First-principles data

compound; symmetry; case; experiment; functional; remark; result
trigonal Co2Ni3Cu; P-3m1, no. 164; (0001) surface plane, 12.1 Å thick film; -; PBEsol; -; magnetic moment 0.9 μB per atom
cubic ScVF6; Fm-3m, no. 225; -; -; PBEsol; -; "density of states within about 0.4 eV of the Fermi level 0.490 states/eV per atom; spin polarisation near the Fermi level 100 %; largest spin moment on one atom 1.587 μB"
tetragonal TiVGe; P4/nmm, no. 129; (0 0 1) surface plane, 7.0 Å thick film; -; PBEsol; -; "density of states within about 0.2 eV of the Fermi level 1.233 states/eV per atom; spin polarisation near the Fermi level 39.35 %; largest spin moment on one atom 0.659 μB"
tetragonal Y3LuCu4C4; I-42m, no. 121; -; -; r²SCAN; -; volume 16 Å³ per atom
monoclinic V4W5; C2/m, no. 12; (0 1 0) surface plane, 8.6 Å thick film; -; optB88-vdW; doubtful: it includes the strain energy of another functional's geometry; surface energy 3.1 J/m²
rhombohedral SmTlSe2; R-3m, no. 166; (11-20) surface plane, 4.2 Å thick film; -; mBEEF; -; largest spin moment on one atom 5.306 μB
hexagonal LaNiCu2; P6_3/mmc, no. 194; -; -; r²SCAN; -; "lattice constant a 4.151 Å; lattice constant c 9.654 Å"
orthorhombic Sr2MgAu4In3; C222, no. 21; Li(Au) (site 1 of 3), 1-in-12 replacement; -; vdW-DF-C09; doubtful: it includes the strain energy of another functional's geometry; substitution energy 0.1 eV
Ag2InGaGeO6; C2; -; -; WC; -; formation energy -1.3 eV per atom
CdZn6O7; Imm2; -; -; r²SCAN; -; "lattice constant a 3.257 Å; lattice constant b 23.03 Å; lattice constant c 4.603 Å"
PtAl4Si; P4/mmm; neutral Si vacancy, 24-atom cell; -; r²SCAN; -; density of states within about 0.4 eV of the Fermi level 0.276 states/eV per atom
BaLaAu2Zn2; P-3m1; In substituting for Zn, 1 in 8; -; vdW-DF-cx; -; density of states within about 0.4 eV of the Fermi level 0.748 states/eV per atom
triclinic Mg6Cd15Sb2Te19; P1, no. 1; distant dopant pair; -; LDA; -; "calculated widest gap near the Fermi level 0.584 eV; calculated gap between filled and empty levels 0.000 eV"
tetragonal Ag15In4Sn; P4/mmm, no. 123; -; -; PBEsol; -; density of states within about 0.4 eV of the Fermi level 0.298 states/eV per atom
rhombohedral FrRb2Ag3Sb2; R-3m, no. 166; Rb(Ag)^{0}, pure-element reservoirs, 32-atom supercell; -; r²SCAN-L; doubtful: it includes the strain energy of another functional's geometry; formation energy 0.9 eV
BeCdHgTe3; Cm; (010) surface, 10.9 Å film; -; HSE06; -; electron affinity 3.5 eV
Sr2SnSb2; P4/mbm; (100) surface, 16.4 Å film; -; r²SCAN; -; surface energy 0.3 J/m²
trigonal Sn5Te7; P-3m1, no. 164; -; -; LDA; -; density of states within about 0.4 eV of the Fermi level 0.498 states/eV per atom
orthorhombic HgSe; Cmc2_1, no. 36; -; "HgSe (F-43m): shear modulus 14.8 GPa (isotropic average of measured elastic constants), Poisson's ratio 0.361 (isotropic average of measured elastic constants); HgSe (zinc blende, F-43m): Debye temperature 152 K (from elastic constants)"; r²SCAN; -; "shear modulus (Hill average) 13.27 GPa; Young's modulus (Hill average) 36.56 GPa; Poisson's ratio (Hill average) 0.378; longitudinal speed of sound in a polycrystal 2.932 km/s; transverse speed of sound in a polycrystal 1.301 km/s; elastic Debye temperature 141.3 K"
orthorhombic ScTi5Co6; Immm, no. 71; Sc(Co)^{0} (next to 6 Co, 1 Sc and 7 Ti), 24-atom supercell; -; r²SCAN; -; "density of states within about 0.4 eV of the Fermi level 0.695 states/eV per atom; spin polarisation near the Fermi level 32.72 %; net spin moment of the cell 6.494 μB; largest spin moment on one atom 1.361 μB"
monoclinic Pb3SnS4; P2_1/m, no. 11; V(S)^{0} (next to 5 Pb and 1 Sn), pure-element reservoirs, 32-atom supercell; -; r²SCAN; -; formation energy 2.3 eV
monoclinic Sn2SbAsSTe4; C2/m, no. 12; -; -; LDA; doubtful: it includes the strain energy of another functional's geometry; energy of mixing from Sn2Sb2STe4 and Sn2As2STe4 in the P-3m1 structure 5.081 meV/atom
RbMgCrBr6; -; (11-20)-oriented slab, thickness ≈ 10 Å; -; PBEsol; -; electron affinity 5.4 eV
triclinic Bi4V2O11; P-1, no. 2; Va(O)^{0} (site 5 of 6), 34-atom supercell; -; optB88-vdW; -; "net spin moment of the cell 2 μB; largest spin moment on one atom 1.613 μB"